DFT results

Q: What does PBE+D3(BJ) give for W2Nb2S7Se in #156 (+3% uniaxial deformation along [1-100])?
A: The mean transverse normal strain is -0.516 %.

Task: estimate the PBE+D3(BJ) result for HfSSe in R3m (-1% uniaxial strain along [1-100]) (remark: doubtful: the gap is so narrow that the bands may be inverted).
Answer: electron effective mass 0.26 m₀

Task: estimate the PET-OMat-S (machine-learned potential) result for TaSiC2 in #156.
Answer: C44 29.14 GPa, Poisson's ratio (Voigt–Reuss–Hill average) 0.346, vL (polycrystal) 6.021 km s⁻¹, transverse elastic wave velocity in the polycrystal 2.919 km s⁻¹ and Debye temperature from elastic constants 421.9 K

Task: estimate the PET-OMat-S (machine-learned potential) result for ordered Hg0.5Zn0.5S in #156.
Answer: ΔHf -0.43 eV/atom

Q: What does GGA-PBEsol give for Mo2W2ZrHf in #44 (P = 3 GPa)?
A: The DOS near EF (about ±0.2 eV) is 0.476 states/eV per atom.

Q: What does PET-MAD-S 1.6 (machine-learned potential) give for MoGeSi in Cmmm (-1.2% uniaxial strain along [001])?
A: The strain energy per atom is 2.670 meV atom⁻¹ and the longitudinal stress in uniaxial tension (+) or compression (−) is -4.938 GPa.

Q: What does GFN1-xTB (tight binding) give for Mo2WS6 in #156 (+2% [11-20] uniaxial strain, lateral dimensions fixed) (remark: doubtful: it relaxed to a cell whose proportions differ from the given one's by over 8%)?
A: The hole effective mass (harmonic mean over directions) is 0.756 m₀, the strain energy per atom is 3.528 meV atom⁻¹ and the longitudinal stress in uniaxial tension (+) or compression (−) is 3.173 GPa.

Task: estimate the rev-vdW-DF2 result for BN in #42.
Answer: energy difference ΔE with respect to the P-6m2 phase 2.34 meV atom⁻¹

Q: What does PET-MAD-S 1.6 (machine-learned potential) give for beta-Ag2Se (biaxially strained by +0.75% in the (001) plane)?
A: The average volume per atom is 20.1 A^3/atom.
In experiments on unstrained Ag2Se (P212121), the volume is 19.86 Å³/atom (290 K, diffraction).

Task: estimate the GGA-PBEsol result for Sn2GeN4 in P21/m.
Answer: average volume per atom 15.2 A^3/atom

Task: estimate the rev-vdW-DF2 result for ReSnS4 in #187.
Answer: ΔHf -0.26 eV/atom

Q: What does r²SCAN give for SiO2 in #46 (remark: doubtful: it includes the strain energy of another functional's geometry)?
A: The ΔHf is -3.04 eV/atom.
Experimentally, SiO2 (amorphous) has a formation enthalpy of -903.49 kJ/mol (298.15 K).

Q: What does PET-OMat-S (machine-learned potential) give for delta-TiH2 ((110) plane strained biaxially by -2.25%, remaining dimensions unchanged) (remark: without LO-TO splitting)?
A: The ω_max(Γ) is 1340 cm⁻¹.

Task: estimate the GGA-PBE result for Pb2SnTiO6 in P4/mmm (remark: doubtful).
Answer: electron effective mass 0.73 m₀

Q: What does HSE06@PBE give for LaOBiS2 in P4/nmm (+1.5% uniaxial strain along [110], other dimensions held)?
A: The computed minimum direct energy gap is 1.288 eV.
Measurements on unstrained LaOBiS2 (tetragonal layered, CeOBiS2 type, P4/nmm) find a band gap of 1.0 eV (powder, diffuse reflectance).

Task: estimate the GGA-PBEsol result for RuFe in #123 (remark: doubtful).
Answer: minimum optical phonon frequency ω_min at the Γ point (imaginary modes negative) 162.5 cm⁻¹